According to r2SCAN, W2TiSi6 (C222, no. 21) has a V/N of 13.5 Å³/atom.
According to r2SCAN, Sn3Pd2Ba3 (Cmcm, no. 63) has a V/N of 31.3 Å³/atom.
According to r2SCAN, Al2Ca5P6 (Pbam, no. 55) has a V/N of 22.0 Å³/atom.
At the r2SCAN level, V4Mn3Co (Pmmm) shows a V/N of 12.7 Å³/atom.
At the r2SCAN level, α-Mg2P2O7 shows a V/N of 10.9 Å³/atom. When Mg2P2O7 (P21/c) is measured, the volume is 10.82 Å³/atom (296 K, diffraction).
At the r²SCAN+rVV10 level, Hg3Rb2Br8 (C2/m, no. 12) shows a V/N of 36.2 Å³/atom.
According to r2SCAN, RuRh3Sr8O16 (I-4, no. 82) has a V/N of 13.7 Å³/atom.
According to r2SCAN, GaZnCu2La (I-4m2, no. 119) has a V/N of 18.2 Å³/atom.
According to r2SCAN, Mg5PdAg4 (P4/mmm) has a V/N of 17.6 Å³/atom.
According to r2SCAN, Al4Sr3 (Cmcm, no. 63) has a V/N of 29.2 Å³/atom.
At the r²SCAN+rVV10 level, TcRb2CsCl8 (P2/m, no. 10) shows a V/N of 28.9 Å³/atom.
According to r2SCAN, Zn4Zr5 (P63/mcm, no. 193) has a V/N of 19.1 Å³/atom.
According to r2SCAN, AuPd3Cr (C2/c, no. 15) has a V/N of 15.3 Å³/atom.
According to r2SCAN, TaRh2 (I41/amd) has a V/N of 14.9 Å³/atom.
According to r2SCAN, Al5Ir2Sr (Immm, no. 71) has a V/N of 19.0 Å³/atom.
According to r2SCAN, Au3Ba7 (P63mc, no. 186) has a V/N of 44.9 Å³/atom.